Ca3GaAs3 [Pnma] by hybrid DFT (HSE06) → calculated band gap 1.03 eV
Cs4RbAu2H [C2/m] by DFT (r2SCAN) → resistivity × MFP, worst axis 86.8 ×10⁻¹⁶ Ω m²
Cs2NpI5Br [I4mm] by r2SCAN+U → ΔE_hull 3 meV/atom, density 4.77 g/cc
tetragonal Cl4H2RbTl [I422] by r2SCAN shifted to the HSE06 gap + SOC → lowest photon energy with direct absorption coefficient α_dir ≥ 1 μm⁻¹ 4.55 eV, calculated onset–gap separation (E_onset − E_gap) 0.08 eV, lowest photon energy with direct absorption coefficient α_dir ≥ 10 μm⁻¹ 5.06 eV, direct optical absorption coefficient α at λ = 589 nm 0.00 per μm, ideal solar cell efficiency for a 0.5 μm thick absorber with direct absorption only 0.0 %
triclinic Cu3Ni2Zn2 [P-1] by DFT (r2SCAN) → width of the photon-energy range with hyperbolic dispersion 0.00 eV, average interband ε₂ between 800 and 2500 nm 23
cubic F7Li4V [F-43m] by hybrid DFT (HSE06) → calculated band gap 3.73 eV
monoclinic HNdO5S [P21/c] by DFT (r2SCAN) → V/N 11.5 Å^3/atom; vs experiment: volume = 11.42 Å³/atom (293 K, diffraction)
cubic OSnTi3 [Pm-3m] by DFT (r2SCAN) → Ti-site μ_spin magnitude (incl. SOC) 0.66 μ_B, total ms (with SOC) 3.42 μB per formula unit
rhombohedral GdInSe2 [R-3m] by r2SCAN+rVV10 → ab-plane effective electron mass 0.76 m_0, me* along c 5.2 m_0
orthorhombic AuPd2Ti2 [Cmcm] by DFT (r2SCAN) → elastic constant C44 29.8 GPa, elastic constant C55 65.6 GPa, elastic constant C66 60.4 GPa
orthorhombic ordered HgGaI0.5Br0.5 [Pmc21] by r2SCAN+rVV10 → magnitude of CQ(Br) 36.1 MHz, max. NQR freq. (Br) 18.5 MHz
Ba4RhIr2O10 [Cmc21] by DFT (r2SCAN) → effective valence band density of states (300 K) 3.5e+20 cm^-3, valence-band separation Ev1 − Ev2 within the VBM spin channel 0.00 eV, splitting between the highest spin-up and highest spin-down valence states 0.06 eV
KHgSbS3 [C2/c] by r2SCAN+rVV10 → hole eff. mass (9° from a) 0.99 m_0, effective mass of holes at 9° to the ab-plane normal 1.4 m_0, hole effective mass along [010] 3.1 m_0
Sn5TeSe5 [C2/m] by r2SCAN+rVV10 → elastic constant C46 -0.2 GPa
monoclinic Pd2Pt4V [C2/m] by DFT (r2SCAN) → local magnetic moment on V 1.37 μ_B, local magnetic moment on Pd -0.06 μ_B
orthorhombic Al2Ti3Zn2 [Cmmm] by DFT (r2SCAN) → main component Vzz of the EFG tensor at Zn 4.46 ×10²¹ V/m², electric field gradient asymmetry η at the zinc nucleus 0.44, magnitude of CQ(Zn) 13.1 MHz, max. NQR freq. (Zn) 3.81 MHz, main component Vzz of the EFG tensor at Al -2.19 ×10²¹ V/m², electric field gradient asymmetry η at the aluminum nucleus 0.25